First-principles data

At the r²SCAN+rVV10 level, CsInSiO4 (Imm2) shows a cell volume per atom of 18 Å^3/atom. According to r²SCAN+rVV10, Hg3O2F2 (I213) has a cell volume per atom of 15 Å^3/atom. According to r²SCAN+rVV10, boron subphosphide (R-3m) has a cell volume per atom of 9 Å^3/atom. Measurements on HfSiSe (P4/nmm) find a volume of 18.27 Å³/atom (diffraction). According to r²SCAN+rVV10, hafnium silicon selenide (P4/nmm) has a cell volume per atom of 18 Å^3/atom. At the PBEsol level, CaScGe2 (Pmmn) shows a cell volume per atom of 21 Å^3/atom. At the r²SCAN+rVV10 level, ZnSbF7 (Imma) shows a cell volume per atom of 15 Å^3/atom. Experiment gives PbO2 (P42/mnm) a volume of 13.88 Å³/atom (diffraction). According to HSE06+D3, lead(IV) oxide (P42/nmc) has a cell volume per atom of 12 Å^3/atom. At the r²SCAN level, YHfSi (I4/mmm) shows a cell volume per atom of 22 Å^3/atom.